Simulation summary

Within r2SCAN0, rhombohedral KZn₇Pd₇AuF₄₈ (R3) is found to have an atomic volume of 12.4 Å³/atom.
trigonal KTi₇C₂₆S₁₄ (P3) was studied in r2SCAN+rVV10, where its atomic volume equals 16.1 Å³/atom.
trigonal Ba₃Al₃TaSi₂O₁₄ (P321) was studied in HSE, where its atomic volume equals 13.9 Å³/atom.
hexagonal Cs₆KCaV₂SbO₈ (P6₃/mmc) was studied in r²SCAN, where its atomic volume equals 29.2 Å³/atom.
CsCl-type HfIr was studied in GGA-PBEsol, where its atomic volume equals 17.1 Å³/atom.
orthorhombic Rb₂LaPd₅As₂ (Cmcm) was studied in r²SCAN, where its atomic volume equals 23.5 Å³/atom.
monoclinic MgInAlSiO₆ (P2₁) was studied in r²SCAN, where its atomic volume equals 9.0 Å³/atom.
Within r²SCAN, rhombohedral YbBO₃ (R-3c) is found to have an atomic volume of 11.4 Å³/atom. In experiments on YbBO3 (P63/mcm), the volume is 10.53 Å³/atom (diffraction).
orthorhombic Ti₂SnO₅ (Cmcm) was studied in HSE, where its atomic volume equals 18.6 Å³/atom.
Within r²SCAN, cubic Na₃PbNb₄O₁₂ (Im-3) is found to have an atomic volume of 12.2 Å³/atom.
Within rev-vdW-DF2, BiSeI (P-3m1) is found to have an atomic volume of 34.5 Å³/atom. In experiments on BiSeI (Pnma), the volume is 32.34 Å³/atom (293 K, diffraction).
α-LiSiON was studied in r2SCAN+rVV10, where its atomic volume equals 9.7 Å³/atom.
Within r²SCAN, rhombohedral Pb₂MgTeO₆ (R3) is found to have an atomic volume of 12.8 Å³/atom. In the lab, Pb2MgTeO6 (Fm-3m) shows a volume of 12.79 Å³/atom (diffraction).
Within r2SCAN+rVV10, monoclinic PaOI₃ (C2/m) is found to have an atomic volume of 36.6 Å³/atom.
orthorhombic HfPd₄PtAu₄ (Cmmm) was studied in r²SCAN, where its atomic volume equals 16.4 Å³/atom.
rhombohedral TaSe₂ (R-3m) was studied in r2SCAN+D4, where its atomic volume equals 22.6 Å³/atom. When TaSe2 (P63/mmc) is measured, the volume is 21.67 Å³/atom (diffraction).
Within GGA-PBEsol, rhombohedral KYPt₄ (R-3m) is found to have an atomic volume of 18.8 Å³/atom.
KNaAl2Te2Se2 (C2/c) was studied in r2SCAN+rVV10, where its atomic volume equals 30.4 Å³/atom.
monoclinic HgBeO₂ (P2₁) was studied in r2SCAN+rVV10, where its atomic volume equals 12.3 Å³/atom.
Al2H6B3C3P5O20 (P21) was studied in HSEsol, where its atomic volume equals 11.0 Å³/atom.
Within r²SCAN, tetragonal MgAu₂GeS₄ (I-42m) is found to have an atomic volume of 22.0 Å³/atom.
monoclinic Li₉W₁₁N₂₀ (C2/m) was studied in r²SCAN, where its atomic volume equals 9.5 Å³/atom.
Within r²SCAN, trigonal Ti₂₄CuC₉N₁₂ (P-3m1) (nonmagnetic calculation) is found to have an atomic volume of 10.4 Å³/atom.
Zr2ZnC (P63/mmc) was studied in r²SCAN, where its atomic volume equals 17.1 Å³/atom.
tetragonal Hf₂CuAl₉ (P4/mmm) was studied in r²SCAN, where its atomic volume equals 16.1 Å³/atom.
Within r2SCAN+rVV10, Bi3OTe3 (P63/m) is found to have an atomic volume of 32.4 Å³/atom.
TcPt4 (I4/m) was studied in r²SCAN, where its atomic volume equals 15.0 Å³/atom.
tetragonal Ta₂O₅ (I4/mmm) (nonmagnetic calculation) was studied in HSE, where its atomic volume equals 14.1 Å³/atom. Experiment gives Ta2O5 (Pmmm) a volume of 12.73 Å³/atom (diffraction).
rhombohedral V₁₄Mo₁₄O₇₆Te (R3) was studied in r2SCAN+rVV10, where its atomic volume equals 14.0 Å³/atom.
Within r2SCAN+rVV10, KYS2 (R-3m) is found to have an atomic volume of 25.5 Å³/atom. Experiment gives it a volume of 25.54 Å³/atom (293 K, diffraction).
Within HSE, triclinic CsAs₃O₆ (P-1) is found to have an atomic volume of 20.6 Å³/atom.
Within HSE, Y11W12SbO48 (Cm) is found to have an atomic volume of 13.0 Å³/atom.